DFT results

MgSnTe2 (space group R-3m) (at p = 0.5 GPa) was studied in HSE06, where its theoretical band-gap energy equals 0.0 eV. Within PBEsol, Rh2Pd3 (space group I4/mmm) is found to have a c33 of 310.9 GPa, a c44 of 123.5 GPa, a Poisson's ratio (Hill) of 0.325, a polycrystalline longitudinal sound velocity of 5.423 km/s, a transverse wave speed c_T in a polycrystalline solid of 2.763 km/s and a Debye temperature derived from elastic moduli of 381.3 K. AuPd (space group P-6m2) (on the lattice of PtPd) was studied in revTPSS, where its DOS near E_F (about ±0.2 eV) equals 0.557 states/eV per atom and its Fermi velocity averaged over the Fermi surface equals 5.965 10⁵ m/s. Within r2SCAN, wurtzite GaAs (+2.25% [0001]/[11-20] shear strain) is found to have a strain energy of 1.382 meV/atom and a τ of 0.865 GPa. Rh4Sn3Pb5 (space group P-43m) (under uniaxial strain of -1.2% in the [110] direction) was studied in AM05, where its strain energy equals 0.325 meV/atom and its uniaxial stress (tension positive) equals -0.473 GPa. Within HSE06+BSE, SrLa2SnO6 (space group R3) (on the lattice of CaLa2SnO6) (remark: doubtful) is found to have an E_b (lowest direct exciton) of 0.523 eV, an energy of the first bright exciton of 5.471 eV and a real part of the complex refractive index at 589 nm with excitonic effects of 2.079. Sr2NiCuP2 (space group P-6m2) was studied in HSE06, where its E_form equals -0.9 eV per atom. Within PBEsol, In2ZnHfN4 (space group Pm) (remark: without LO-TO splitting) is found to have a highest optical phonon frequency at Γ of 666 cm-1. In experiments on SrO2 (I4/mmm), the volume is 13.76 Å³/atom (diffraction). SrO2 (space group Cmcm) was studied in LDA, where its V/N equals 16 Å3/atom. Nb2Ag (space group I4/mmm) was studied in BEEF-vdW (remark: doubtful), where its Fermi velocity averaged over the Fermi surface equals 4.882 10⁵ m/s. Within LDA, WAg (space group P4/nmm) is found to have an E_form of 0.4 eV per atom. Within HSE06, BaSi4O9 (space group C2) is found to have a theoretical min. direct gap of 6.207 eV.